compound & space group & system & functional & remark & result & measured \\
\hline
La3LuSe6 & Pnnm & - & LDA & - & V/N 25.5 Å³ per atom & volume 26.68 Å³/atom (193 K, diffraction) \\
trigonal Mg$_4$Nb$_2$O$_9$ & P-3c1 & - & PBE0 & - & total (electronic + ionic) dielectric constant 13.3 & static permittivity 11 (corundum structure, microwave range) \\
α-GeSe & - & - & LDA & - & formation energy -0.22 eV atom⁻¹ & formation enthalpy -50.3 kJ/mol (298.15 K, fluorine combustion calorimetry) \\
Tl2BiP2S7 & C2/c & - & PBEsol & - & V/N 25.3 Å³ per atom & volume 25.30 Å³/atom (175 K, diffraction) \\
tetragonal PbBrF & P4/nmm & - & r2SCAN+D3 & - & lattice parameter a 4.171 Å; c-axis lattice parameter 7.604 Å & a = 4.18, c = 7.59 Å \\
orthorhombic Ag$_8$SnSe$_6$ & Pmn2$_1$ & - & PBEsol & it relaxed far from the starting structure & V/N 22.2 Å³ per atom & volume 22.80 Å³/atom (diffraction) \\
cubic SrGeO$_3$ & Pm-3m & - & LDA & of the electrons alone, at long wavelengths & refractive index 2.16; birefringence δ 0.000 & - \\
zinc-blende InSb & F-43m & - & PET-MAD (a learned potential that was trained on r2SCAN), at its own relaxed structure and not DFT's & - & formation energy -0.24 eV atom⁻¹ & formation enthalpy -30.5 kJ/mol, or -0.158 eV/atom (298.15 K) \\
olivine Co$_2$SiO$_4$ & - & - & HSEsol & - & C$_{33}$ 324 GPa; C$_{44}$ 72.5 GPa; C$_{66}$ 57.8 GPa & - \\
zinc-blende AlAs & - & - & PBEsol & - & V/N 22.9 Å³ per atom & volume 22.67 Å³/atom (diffraction) \\
B33 ZrNi & Cmcm & - & optB86b-vdW & - & V/N 16.4 Å³ per atom & volume 16.65 Å³/atom (diffraction) \\
ZrSi2 & Cmcm & - & revPBE+D3 & - & formation energy -0.84 eV atom⁻¹ & formation enthalpy -159.41 kJ/mol (298 K) \\
alpha-Co$_2$Si & - & - & vdW-DF-cx & - & V/N 10.3 Å³ per atom & volume 10.89 Å³/atom (diffraction) \\
marokite (CaMn$_2$O$_4$) & - & - & r2SCANh & - & θ$_{Debye}$ 624 K & - \\
Fe2B2O5 & P-1 & on the r2SCAN+U structure & HISS & - & calculated energy gap 4.92 eV & band gap 3.6 eV (absorption edge from diffuse reflectance) \\
zinc-blende InP & - & - & optB88-vdW & - & formation energy -0.23 eV atom⁻¹ & formation enthalpy -70.2 kJ/mol (298 K, tin solution calorimetry) \\
rhombohedral MnPSe$_3$ & R-3 & - & revPBE+D3 & D3 may have made this false & formation energy -0.35 eV atom⁻¹ & - \\
orthorhombic Ba$_5$(BO$_3$)$_3$F & Pnma & at the r2SCAN geometry & HSE06 & - & calculated energy gap 5.68 eV & optical gap 5.3 eV (orthorhombic, Sr5(BO3)3F type, single crystal, 300 K, optical absorption) \\
wurtzite-stannite Cu2CdGeS4 & Pmn21 & - & r2SCAN & - & lattice parameter a 7.707 Å; b-axis length 6.545 Å; c-axis lattice parameter 6.299 Å & a = 7.705 Å (powder X-ray diffraction, on the paper's own axes) \\
chalcopyrite CuGaS$_2$ & I-42d & - & r2SCAN+D3 & the highest polar mode's & zone-center transverse-optic mode frequency ω$_{TO}$ 369 cm-1 & - \\
tetragonal Cr$_5$Ge$_3$ & I4/mcm & - & PBE+D3 & - & lattice parameter a 9.235 Å; c-axis lattice parameter 4.662 Å & a = 9.41, c = 4.78 Å (tetragonal) \\
black orthorhombic CsPbI$_3$ & - & - & revPBE & - & V/N 53.7 Å³ per atom & volume 47.46 Å³/atom (295 K, diffraction) \\
geikielite (MgTiO3) & R-3 & - & r2SCAN+rVV10, under hydrostatic pressure & - & bulk modulus K 181 GPa & bulk modulus 161 GPa (single crystal, high-pressure single-crystal X-ray diffraction) \\
half-Heusler MnNiSb & - & - & rev-vdW-DF2 & - & V/N 16.9 Å³ per atom & volume 17.35 Å³/atom (diffraction) \\